Calculated properties

crystal, space group, functional, result, measured
InSbSe3, Cmc2_1, r2SCAN+rVV10, electron band mass 0.34 m₀, -
BaAg2In3, Cmcm, r²SCAN, Ba 5d partial density of states at the Fermi level per eV per Ba atom 0.43; Ag 4d partial density of states at the Fermi level per eV per Ag atom 0.045; In 5s partial density of states at the Fermi level per eV per In atom 0.026; In 5p partial density of states at the Fermi level per eV per In atom 0.29, -
Rb2PdMoS4, Fddd, r2SCAN+rVV10, unsigned quadrupole coupling constant (QCC) of Mo 4.60 MHz; highest zero-field quadrupole resonance frequency of the Mo nuclei 1.38 MHz; main component Vzz of the EFG tensor at S -4.42 ×10²¹ V/m²; EFG asymmetry parameter η at the S site 0.61; unsigned quadrupole coupling constant (QCC) of S 7.42 MHz; highest zero-field quadrupole resonance frequency of the S nuclei 3.93 MHz, -
La5RhSe4, I4/mmm, r2SCAN+rVV10, position of the reflectivity dip 560 nm; reflectivity at the bottom of the spectral dip 22 %, -
ordered Ni3Ge0.5Si0.5, P4/mmm, r²SCAN, imaginary dielectric function ε2 (interband only) at 0.5 eV 56; imaginary dielectric function ε2 (interband only) at 0.75 eV 41; imaginary dielectric function ε2 (interband only) at 1 eV 38; imaginary dielectric function ε2 (interband only) at 1.25 eV 35; imaginary dielectric function ε2 (interband only) at 1.5 eV 29; imaginary dielectric function ε2 (interband only) at 2 eV 17, -
Ba2NiAu6Ge, R-3m, r²SCAN, formation energy per atom -0.5 eV/atom, -
BaMgGeS4, Fdd2, r2SCAN+rVV10, electron effective mass along the b axis 0.77 m₀; electron effective mass along [100] 1.2 m₀; effective mass of electrons along the crystallographic c axis 2.4 m₀, -
Sc(OH)I2·5H2O, P-1, r2SCAN+rVV10, elastic stiffness constant C45 2.6 GPa; elastic stiffness constant C46 -3.3 GPa; elastic stiffness constant C56 -1.9 GPa, -
ordered SrMg0.5Zn1.5Au2, P-4m2, r²SCAN, mean Bader atomic volume of strontium 19.5 Å³; mean Bader atomic volume of magnesium 7.4 Å³; mean Bader atomic volume of gold 30.6 Å³; mean Bader atomic volume of zinc 16.5 Å³, -
Sc4Ru2Cu, R-3m, r²SCAN, average volume per atom 18 A^3/atom, -
LaAg2Al, Pnma, r²SCAN, optical reflectivity R at 450 nm 54 %; optical reflectivity R at 550 nm 58 %; optical reflectivity R at 633 nm 60 %; optical reflectivity R at 650 nm 60 %, -
Na2Ti3Cl8, C2/m, r2SCAN+U, average volume per atom 25 A^3/atom, Na2Ti3Cl8 (R-3m): volume 24.20 Å³/atom (diffraction)